Simulation summary

With DFT-PBEsol, we obtain for a neutral W vacancy defect (site 2 of 3) in W<sub>3</sub>MoO<sub>12</sub> (No. 75) (32-atom supercell, elemental reference states) a formation enthalpy of 17.41 eV.
Calculations on the (10-10) surface of TiNi2Al3 (P-3m1) (9.7 Å film) with DFT (LDA) yield a density of states within about 0.2 eV of the Fermi energy of 0.727 states/eV per atom.
With DFT-PBE, we obtain for face-centered cubic silver an atomic volume of 17.9 Å3/atom. In the lab, Ag (Fm-3m) shows a volume of 16.87 Å³/atom (diffraction).
With DFT-PBE, we obtain for the (110) B3 beryllium sulfide surface (20.7 Å thin film) a surface energy σ of 0.62 J/m2.
With HSE06@PBE, we obtain for the (001) surface plane of aluminum tantalate (AlTaO<sub>4</sub>) (No. 13) (7.3 Å thin film) a computed E<sub>gap</sub> of 4.86 eV.
With r2SCANh, we obtain for neutral antisite Mo on the Ti sublattice in TiMoSeTe<sub>3</sub> (No. 156) (24 atoms/cell) (remark: doubtful: the moment doesn't fit the electron count, so bands are partly filled on this k-mesh) a computed energy gap between occupied and unoccupied states of 0.000 eV, a total spin magnetic moment of the cell of 2.5 Bohr magnetons and a largest local spin magnetic moment μ<sub>spin</sub> of 1.566 Bohr magnetons.
With DFT (LDA), we obtain for the (0001) alpha-zirconium surface (15.4 Å thin film) a density of states within about 0.2 eV of the Fermi energy of 1.295 states/eV per atom.
Calculations on an isolated sheet of CdI2-type magnesium iodide (number of layers: 1) with HSE06@PBE yield a computed E<sub>gap</sub> of 4.61 eV.
Calculations on neutral antisite Pd on the Cu sublattice (site 1 of 3) in PdAu<sub>4</sub>Cu<sub>3</sub>Sn<sub>4</sub> (No. 12) (36-atom supercell, elemental reference states) with DFT (LDA) yield a formation enthalpy of -0.72 eV.
Calculations on the (11-20) InAlPAs surface (No. 160) (10.3 Å thin film) with DFT-r2SCAN (remark: doubtful: it includes the strain energy of another functional's geometry) yield a surface energy σ of 0.67 J/m2.
Calculations on Ag2GeO3 (Pmmn) with DFT-PBEsol (remark: doubtful) yield a density of states within about 0.4 eV of the Fermi energy of 0.121 states/eV per atom.
With PET-OMat-S (machine-learned potential), we obtain for the (100) Fe<sub>2</sub>Ni<sub>3</sub> surface (No. 12) (10.8 Å thin film) a surface energy σ of 2.31 J/m2.
Calculations on a (001)-cut slab of IrCoSi<sub>2</sub> (approximately 9 Å thick, with Ru on the outermost Ir sites) with DFT-PBE yield a mean distance to the closest neighbouring atom of 2.339 Å, a thickness between the outermost atoms of 7.654 Å and a distance from a substituted site to the nearest host atom in the film of 2.354 Å.
Calculations on the (100) surface plane of hafnium oxide (HfO<sub>2</sub>) (No. 137) (7.2 Å thin film) with DFT-PBE yield a surface energy σ of 0.94 J/m2.
With optB86b-vdW, we obtain for an isolated sheet of molybdenum sulfide selenide (MoSeS) (No. 12) (number of layers: 1) a hole effective mass (harmonic mean over directions) of 0.630 mₑ.
Calculations on the (010) Ti<sub>3</sub>CoPd<sub>2</sub>Ge<sub>3</sub> surface (No. 38) (11.5 Å thin film) with WC (remark: doubtful: it includes the strain energy of another functional's geometry) yield a surface energy σ of 2.19 J/m2.
Calculations on the (11-20) surface plane of magnesium germanium nitride (MgGeN<sub>2</sub>) (No. 156) (11.2 Å thin film) with DFT-PBEsol yield a surface energy σ of 1.17 J/m2.
With revPBE, we obtain for Al4AsPSb2 (Cm) a computed E<sub>gap</sub> of 1.01 eV.
Calculations on Sc<sub>2</sub>TaNbO<sub>8</sub> (No. 5) with DFT-HSE06 yield a computed E<sub>gap</sub> of 4.89 eV.
Calculations on lithium metasilicate (Li<sub>2</sub>SiO<sub>3</sub>) (No. 36) with DFT-r2SCAN yield an atomic volume of 9.7 Å3/atom. In the lab, it shows a volume of 9.84 Å³/atom (diffraction).
With PW91, we obtain for the (11-20) Hf<sub>2</sub>PtNiSn<sub>2</sub> surface (No. 160) (4.4 Å thin film) an IP of 3.99 eV.
Calculations on Cd2H3F (Pn-3m) with DFT-r2SCAN (remark: doubtful: the cell and its end members may not have kept one structure) yield an excess enthalpy over a mechanical mixture of Fm-3m CdF<sub>2</sub> and Fm-3m CdH<sub>2</sub> of -17.02 meV atom⁻¹.
Calculations on the (110) zincblende SiGe surface (film thickness: 15.7 Å, termination: H) with HSE06@PBE yield a computed direct band gap of 1.454 eV.
Calculations on the (100) ThFe<sub>2</sub>CSi surface (No. 63) (3.9 Å thin film) with DFT-PBEsol yield a mean distance to the closest neighbouring atom of 2.015 Å, a slab thickness d between the centres of the outermost atoms of 2.314 Å and a min. internuclear distance of 1.731 Å.